First-principles data

* wurtzite indium antimonide: DFT (r2SCAN) volume 35.2 Å³ per atom; vs measured: InSb (F-43m): volume 33.98 Å³/atom (diffraction)